Simulation summary

We ran PBEsol on In (Cmce) and found that its average nearest-neighbor distance ⟨d$_{NN}$⟩ is 2.841 Å, its cell parameter a is 5.175 Å, its b is 8.672 Å, its cell length c is 5.051 Å and its average distance from the In site to its 7 nearest neighbors is 3.051 Å.

When orthorhombic WMoSSe$_3$ (Pmn2$_1$, No. 31) is calculated with PET-MAD-S 1.6+D3(BJ) (machine-learned potential), the G$_H$ is 33.08 GPa, the modulus of elasticity (Hill average) is 78.88 GPa and the Poisson's ratio (Hill) is 0.192.

When Mg2AsBr (R-3m, no. 166) (-1% biaxial strain parallel to (10-10)) is calculated with PBE, the cell length c is 19.54 Å, the crystal density is 3.656 g/cm3, the average nearest-neighbor distance ⟨d$_{NN}$⟩ is 2.740 Å, the min. As–1NN distance is 2.640 Å, the largest As–ligand distance in the first coordination shell is 2.649 Å and the out-of-plane strain ε$_⊥$ for the (10$\bar{1}$0) orientation is 1.014 %.

We ran LDA on monoclinic Sr$_2$ZrPbO$_6$ (C2/m, No. 12) and found that its electron effective mass m* is 0.38 mₑ.

We ran CHGNet 0.3.0+D3(BJ) (machine-learned potential) on β-quartz SiO$_2$ (at 6 GPa) and found that its volume per atom is 13.2 Å³ per atom. Experiment gives SiO2 (P6222) at ambient pressure a volume of 13.23 Å³/atom (diffraction).

When NaCl-type LiH is calculated with r2SCAN, the calculated minimum direct band gap is 3.637 eV.

When rutile GeO2 (P42/mnm) is calculated with PBEsol, the volume per atom is 9.4 Å³ per atom. In experiments on GeO2 (P42/mnm), the volume is 9.26 Å³/atom (diffraction).

We ran rev-vdW-DF2 on hexagonal SbBN$_2$ (P$\bar{6}$m2, No. 187) and found that its crystal density is 5.490 g/cm3, its average nearest-neighbor distance ⟨d$_{NN}$⟩ is 1.981 Å, its cell parameter a is 3.431 Å, its cell length c is 4.765 Å and its average distance from the Sb site to its 3 nearest neighbors is 1.981 Å.